How well do first-principles methods describe BaAg2SnS4 (I222)?

### Density
| source | value | notes |
|---|---|---|
| PBE | 4.76 g/cm³ | calculated |
| HSEsol | 5.1 g/cm³ | calculated |
| r²SCAN+rVV10 | 5.04 g/cm³ | calculated |
| vdW-DF-cx | 5.11 g/cm³ | calculated |
| r²SCANh | 4.91 g/cm³ | calculated |
| r2SCAN | 4.9 g/cm³ | calculated |
| HSE06 | 4.859 g/cm³ | calculated |
| lab | 5.003 g/cm³ | orthorhombic, single crystal, X-ray density |
| lab | 4.99 g/cm³ | orthorhombic, single crystal, X-ray density |

### Band gap
| source | value | notes |
|---|---|---|
| PBEsol | 0.26 eV | calculated |
| PBEsol with ACBN0's U's, on the r²SCAN structure | 1.16 eV | calculated |
| mTASK, on the r²SCAN structure | 1.66 eV | calculated |
| HISS | 1.90 eV | calculated |
| HSE06 | 1.39 eV | calculated |
| GW (G0W0 from HSE06) | 1.80 eV | calculated |
| LC-ωPBE, on the r²SCAN structure | 6.10 eV | calculated |
| LDA | 0.28 eV | calculated |
| HSE06, corrected for spin-orbit coupling | 1.42 eV | calculated |
| PBE0 | 2.09 eV | calculated |
| r²SCAN's gap plus its shift to 300 K, by r²SCAN's harmonic phonons, and in part a learned potential's expansion of a structure that it relaxed and DFT didn't, on the r²SCAN structure | 0.68 eV | calculated |
| TASK, on the r²SCAN structure | 1.53 eV | calculated |
| r²SCAN+D3(BJ) | 0.76 eV | calculated |
| PBE | 0.47 eV | calculated |
| lab | 1.88 eV | orthorhombic, single crystal |

### Volume
| source | value | notes |
|---|---|---|
| MACE-MPA-0 (machine-learned potential) | 26 Å³/atom | calculated |
| HSE06 | 25.65 Å³/atom | calculated |
| LDA | 23.29 Å³/atom | calculated |
| SCAN | 25.29 Å³/atom | calculated |
| OFR2 | 24.46 Å³/atom | calculated |
| PBEsol | 24.24 Å³/atom | calculated |
| BEEF-vdW | 26.8 Å³/atom | calculated |
| PBE | 26.13 Å³/atom | calculated |
| HISS | 25.26 Å³/atom | calculated |
| rev-vdW-DF2 | 24.97 Å³/atom | calculated |
| PBE0 | 25.6 Å³/atom | calculated |
| vdW-DF-cx | 24.37 Å³/atom | calculated |
| r²SCAN+D3 | 24.71 Å³/atom | calculated |
| r2SCAN | 25.4 Å³/atom | calculated |
| lab | 24.78 Å³/atom | diffraction |